We ran PBE0 on tetragonal BaCd₂P₂ (space group I4/mmm, #139) and found that its theoretical Eg^dir is 1.571 eV. When BaCd2P2 (P-3m1) is measured, the band gap is 1.46 eV (powder, photoluminescence). When tetragonal Cs₂SeCl₄Br₂ (space group I4/mmm, #139) is calculated with DSH, the theoretical Eg^dir is 4.270 eV. We ran LDA on hexagonal diamond Si (space group P63/mmc) (-1% biaxial strain in the (11-20) plane) (remark: doubtful: the gap is so narrow that the bands may be crossed or inverted) and found that its theoretical Eg^dir is 0.860 eV. Measurements on unstrained Si (diamond, Fd-3m) find a smallest direct gap of 3.4 eV (approximate). When NaLiGeF6 (space group P312) is calculated with RS-DDH, the theoretical Eg^dir is 12.74 eV. We ran DD-RSH-CAM on cubic ZnCaRb₂F₆ (space group Fm3̄m, #225) and found that its theoretical Eg^dir is 12.53 eV. We ran PBEsol on orthorhombic Zr₃GeO₈ (space group Pmmm, #47) and found that its theoretical Eg^dir is 1.385 eV. We ran r2SCAN+D3(BJ)+SOC on Bi2OS2 (space group P4/nmm) (+4.5% shear strain between [001] and [100]) and found that its theoretical Eg^dir is 0.508 eV. In experiments on Bi2OS2 (P4/nmm), the optical gap is 0.99 eV (from a Tauc plot that assumes a direct transition, at an unstated temperature, by diffuse reflectance, on a powder). When Cu2CdTiS4 (space group I-42m) (-1.5% uniaxial strain along [100], other dimensions held) is calculated with r2SCAN50, the theoretical Eg^dir is 4.827 eV. We ran sX-LDA on SnPbSi2O8 (space group Cmmm) and found that its theoretical Eg^dir is 2.608 eV. When rhombohedral BiMgCaCl (space group R3̄m, #166) is calculated with PBEsol+D3(BJ), the theoretical Eg^dir is 1.557 eV. When tetragonal ThHfBr₈ (space group I4̄m2, #119) (on the lattice of HfThCl8) is calculated with r2SCAN+D3(BJ)+SOC, the theoretical Eg^dir is 2.801 eV. When rhombohedral Sc₄Pb₃O₉ (space group R3̄, #148) is calculated with HSE06, the theoretical Eg^dir is 3.384 eV.